First-principles data

At the HSE06+D3 level, corundum-type Ti2O3 (R-3c, rhombohedral) shows an elastic constant C33 of 303 GPa, an elastic constant C44 of 80.5 GPa and an elastic constant C66 of 104 GPa.
Measurements on ZrRh3 (Pm-3m) find a = 3.92 Å (diffraction). According to revPBE, L12 ZrRh3 has a lattice constant a of 3.973 Å.
At the BEEF-vdW level, Ag2PdO2 (Immm, orthorhombic) shows a formation energy of -0.22 eV/atom.
In experiments on V2C (Pbcn), a = 4.57, b = 5.742, c = 5.026 Å (diffraction, on the paper's own axes). At the rev-vdW-DF2 level, alpha-V2C shows a lattice constant a of 4.520 Å, a lattice constant b of 5.719 Å and a lattice constant c of 5.009 Å.